Bulk modulus: theory against experiment

A15 Nb3Sn
- experiment: 154 GPa (300 K)
- experiment: 165 GPa (A15, 35 K, adiabatic)
- calculated, r2SCAN: 173 GPa
- calculated, LDA: 187 GPa
- calculated, PBE: 164 GPa

cubic double perovskite Sr2CrReO6
- experiment: 170 GPa (powder, 295 K, energy-dispersive synchrotron XRD in a diamond anvil cell)
- calculated, r²SCAN+U: 187 GPa
- calculated, r2SCAN: 188 GPa

Be (P63/mmc)
- experiment: 115.1 GPa
- calculated, PBE: 125 GPa
- calculated, PBEsol: 124.2 GPa
- calculated, LDA: 132 GPa

apatite Ca5(PO4)3F
- experiment: 98 GPa (fluorapatite)
- experiment: 94 GPa (fluorapatite, mineral, ultrasonic)
- calculated, PBE0: 88 GPa
- calculated, HSE06: 87.5 GPa
- calculated, r²SCAN+rVV10: 99.6 GPa

Ca3Co2O6 (R-3c)
- experiment: 154 GPa (powder, 295 K, synchrotron XRD in a diamond anvil cell to 32 GPa)
- calculated, r2SCAN: 146 GPa

In2Se3 (R3m)
- experiment: 40 GPa (3-layer polytype, powder, synchrotron XRD in diamond anvil cell)
- calculated, r2SCAN: 25 GPa
- calculated, r²SCAN+rVV10: 35 GPa

Ba4Ru3O10 (Cmce)
- experiment: 113.3 GPa (X-ray diffraction to 5.4 GPa)
- calculated, LDA: 125 GPa
- calculated, r2SCAN: 108 GPa
- calculated, PBE: 97.9 GPa

corundum-type In2O3
- experiment: 215.1 GPa (hexagonal)
- experiment: 176 GPa (powder, room-temperature X-ray diffraction in a diamond anvil cell)
- calculated, LDA: 174.8 GPa
- calculated, PBE: 150.2 GPa
- calculated, r2SCAN: 176 GPa

CaMg2 (P63/mmc)
- experiment: 31.4 GPa (Voigt average from measured stiffnesses)
- experiment: 31.5 GPa (single crystal, Hill average of measured single-crystal elastic constants)
- experiment: 28.9 GPa
- calculated, revPBE: 28.98 GPa
- calculated, PBE: 30 GPa
- calculated, PBEsol: 31.26 GPa

hexagonal HoH3
- experiment: 87 GPa (compression in silicone oil)
- calculated, r2SCAN: 86.7 GPa

coesite (SiO2)
- experiment: 96.3 GPa (coesite)
- experiment: 96 GPa (coesite, single crystal, isothermal, static compression)
- experiment: 101 GPa (coesite)
- calculated, PBEsol: 93 GPa
- calculated, r²SCAN+rVV10: 105 GPa
- calculated, r2SCAN: 105 GPa

2H-WSe2 (P63/mmc)
- experiment: 72 GPa
- calculated, GFN1-xTB (tight binding): 55 GPa
- calculated, LDA: 63.68 GPa
- calculated, LDA+SOC: 54.25 GPa